GaAlSb2 (P3m1), +1.5% uniaxial strain along [1-100] by LAK => calculated minimum direct band gap 0.667 eV
NaZnAs (No. 129) by HSE06@PBE => calculated minimum direct band gap 1.271 eV
hexagonal cadmium telluride by PBE0 => calculated minimum direct band gap 2.154 eV [experiment: CdTe (P63mc): band gap 1.47 eV (film, UV-Vis absorption)]
CdZnSe₂ (No. 156) by GGA-PBEsol => calculated minimum direct band gap 0.627 eV [experiment: CdZnSe2 (alloy, F-43m): band gap 2.1 eV (experimental value quoted from Adachi's 2009 compilation)]
GePtS₂Se₂ (No. 10) by HSEsol => calculated minimum direct band gap 0.745 eV
zirconium nitride bromide, two-dimensional crystal, on the lattice of ZrNCl by revPBE => calculated minimum direct band gap 2.062 eV
WMoO₆ (No. 38) by HSE06@PBE => calculated minimum direct band gap 3.033 eV
InGaAlAs₃ (No. 156) by mBJ => calculated minimum direct band gap 1.046 eV
MgScSe₂I (No. 119) by GGA-PBEsol => calculated minimum direct band gap 1.778 eV
HfZr₃O₈ (No. 221) by r²SCAN => calculated minimum direct band gap 3.878 eV
aluminium niobate (No. 44), +3% biaxial strain in the (001) plane by GGA-PBE => calculated minimum direct band gap 3.724 eV
SrCaTi₂O₆ (No. 121), at 6 GPa by GGA-PBEsol => calculated minimum direct band gap 2.374 eV